First-principles data

SrAl2TiO6 (space group I-42m) by DFT-r2SCAN -> lattice constant a 5.198 Å, cell length c 7.320 Å, ρ 4.793 g/cm^3, average nearest-neighbor distance ⟨d_NN⟩ 1.958 Å
FeNi₅O₆ (space group C2/m, #12), +1% equibiaxial strain in (001) by DFT-PBE (remark: not the ground state; doubtful) -> net magnetic moment μ 1.16 μB/atom
ordered Al₀.₇₅Ga₀.₂₅Sb (space group P-43m, #215), -2% equibiaxial strain in (001) by HSE06@PBE -> theoretical band gap E_g 0.99 eV
ordered W₀.₅Mo₀.₅N (space group P3m1, #156), -2% equibiaxial strain in (0001) by DFT-PBE -> theoretical band gap E_g 0.00 eV
rock-salt vanadium mononitride by MS2 (remark: doubtful: it includes the strain energy of another functional's geometry) -> heat of formation -0.99 eV atom⁻¹; vs observed: formation enthalpy -217.2 kJ/mol (298 K)
Hf₂CN (space group R-3m, #166) by DFT (LDA) (remark: doubtful: it includes the strain energy of another functional's geometry) -> heat of formation -1.65 eV atom⁻¹
Pb2TiHfO6 (space group Pmm2), -1% biaxial strain in the (001) plane by optB88-vdW -> mean atomic volume 13.7 Å³/atom
ZrGeSi2Se8 (space group I-4) by MACE-MPA-0 (machine-learned potential) -> heat of formation -0.36 eV atom⁻¹
Ti₃Cu₂Al (space group Pmmn, #59) by PW91 -> theoretical band gap E_g 0.00 eV
ferruccite (sodium fluoborate) by DFT-HSE06 -> theoretical band gap E_g 10.33 eV
TiCuAl₂ (space group R3m, #160) by PET-OMat-S (machine-learned potential) -> mean atomic volume 15.3 Å³/atom
Co8Si3Ge (space group Pm), no spin by DFT-PBE -> density of states within about 0.4 eV of the Fermi energy 1.017 states/eV per atom
In₂O₂BrI (space group P4mm, #99) by PBE+D3(BJ) -> mean atomic volume 21.0 Å³/atom
magnesium plumbide (space group Fm-3m, #225), -1.5% equibiaxial strain in (001) by DFT (LDA) (remark: doubtful: the k-mesh, or the interpolation on it, may be too coarse) -> density of states within about 0.2 eV of the Fermi energy 0.111 states/eV per atom
strontium stannate (space group Pm-3m, #221), cell parameters taken from SrRuO₃ by MACE-MPA-0 (machine-learned potential) -> polycrystalline longitudinal sound velocity 7.508 km s⁻¹, polycrystalline transverse sound velocity 4.101 km s⁻¹, elastic-constant Debye temperature T_D 584.9 K
WVS₄ (space group P-6m2, #187) by PBE+D3(BJ) -> ρ 5.935 g/cm^3, average nearest-neighbor distance ⟨d_NN⟩ 2.373 Å, lattice constant a 3.146 Å, cell length c 11.85 Å, mean distance between the vanadium site and the 6 closest atoms 2.342 Å
HgI (space group Fm-3m) by rSCAN (remark: doubtful: it includes the strain energy of another functional's geometry) -> energy relative to the I4/mmm phase 213.6 meV/atom
Cd2STe (space group Cm) by Stillinger-Weber (force field) -> mean atomic volume 29.1 Å³/atom
Sn₂SiGeSe₈, 2D slab by r²SCAN+rVV10 -> theoretical lowest direct band-gap energy E_dir 0.507 eV
L12 FePd₃ (space group Pm-3m, #221) by EAM (force field) -> mean atomic volume 14.0 Å³/atom
bismuth orthovanadate (space group Cmmm, #65) by SevenNet-l3i5 (machine-learned potential) -> mean atomic volume 12.9 Å³/atom; vs observed: BiVO4 (Pbcn): volume 13.51 Å³/atom (diffraction)
K₂Na₂V₂O₅ (space group P2₁/c, #14) by PBE+U -> net magnetic moment μ 0.00 μB/atom
Sr₂HfRuO₆ (space group P4/mcc, #124) by SevenNet-0 (machine-learned potential) -> highest Γ-point phonon frequency of the simulation cell 785.3 1/cm, total energy with respect to the I4/m-ordered phase 11.87 meV/atom
ordered SnS₀.₅Se₀.₅, 2D slab by DFT-HSE06 -> ionisation energy 4.44 eV
FeCoNi (space group Imm2) by DFT-PBE -> density of states within about 0.2 eV of the Fermi energy 1.097 states/eV per atom, mean Fermi velocity ⟨v_F⟩ 2.510 10⁵ m/s, spin polarization around the Fermi energy -67.94 %, largest local magnetic moment (spin contribution) 2.543 μ_B
ferrite (iron) by optB88-vdW -> elastic-constant Debye temperature T_D 481.3 K; vs observed: Debye temperature 460 K (calorimetric, fit at T near theta/2)
WSSe (space group P-6m2, #187), +1.5% equibiaxial strain in (0001) by PET-OMat-S+D3(BJ) (machine-learned potential) -> mean atomic volume 19.2 Å³/atom
ZrWGe₂Si₂ (space group C2, #5) by RPBE -> density of states within about 0.2 eV of the Fermi energy 0.236 states/eV per atom
LaFeZn₂ (space group P4/mmm, #123) by WC (remark: not the ground state) -> net magnetic moment μ 0.53 μB/atom
ordered Sn₀.₅Ge₀.₂₅Si₀.₂₅ (space group R3m, #160), under uniaxial strain of -2% in the [0001] direction by DFT-PBEsol -> density of states within about 0.2 eV of the Fermi energy 0.187 states/eV per atom, strain energy per atom 3.061 meV/atom, uniaxial stress (+ tensile, − compressive) -1.660 GPa
cubic CsCdCl3 (space group Pm-3m), +3% biaxial strain in the (001) plane by BLYP -> mean atomic volume 33.8 Å³/atom; vs observed: unstrained CsCdCl3 (Pm-3m): volume 28.12 Å³/atom (diffraction)
ordered Sn₀.₂Ge₀.₁Si₀.₇ (space group Imm2, #44), +3% shear deformation between [001] and [100] by PET-MAD-S 1.6 (machine-learned potential) -> strain energy per atom 3.267 meV/atom, shear stress τ 1.552 GPa